* CuSrAs [P63/mmc]: GGA-PBEsol volume 22 Å³/atom
* Ni3IrV4 [R-3m], at 4.5 GPa: r²SCAN (remark: doubtful) theoretical band gap 0.0 eV
* ordered Ba1.5Sr0.5GeO3 [P-3m1], on the lattice of Ba3SrSn2O6: HSE06 theoretical band gap 3.1 eV
* Sc4SeS2 [R-3m]: HSE06 theoretical band gap 0.0 eV
* NiLaO6Cl [P312]: BLYP (remark: not the ground state; doubtful) volume 13 Å³/atom
* Ag3Ni2Y3 [P-62m], +1% biaxial strain in the (0001) plane: PET-OMAD-S (machine-learned potential) strain energy 1.226 meV per atom, mean in-plane stress σ∥ (positive = tensile) 1.011 GPa
* Zn3Cd2MgTe6 [Pmm2]: LDA theoretical band gap 0.8 eV
* magnesium tetraboride [Pnma], +2.4% biaxial strain in the (001) plane: HSE06 lattice parameter a 5.581 Å, b 4.478 Å, c lattice constant 7.282 Å, D_calc 2.465 g/cc, mean nearest-neighbour (NN) spacing 1.855 Å, minimum distance from Mg to its nearest neighbors 2.352 Å; vs measured: MgB4 (Pnma): a = 5.464, b = 4.428, c = 7.472 Å (diffraction, on the paper's own axes); unstrained MgB4 (Pnma): density = 2.495 g/cm³ (pycnometry)